Calculated properties

Measurements on WTe2 (1T' monolayer, Pmn21) find a band gap of 0.06 eV (monolayer, film, ARPES). At the vdW-DF-C09 level, 2H-WTe2 shows a calculated widest gap in the density of states around EF of 0.864 eV and a calculated highest occupied to lowest unoccupied eigenvalue gap of 0.864 eV. According to hybrid DFT (HSE06), carbon on the phosphorus site (C_P) (site 1 of 2) in YPSe (Cm) (1 in every 10 substituted) has a calculated widest gap in the density of states around EF of 0.249 eV and a calculated highest occupied to lowest unoccupied eigenvalue gap of 0.000 eV.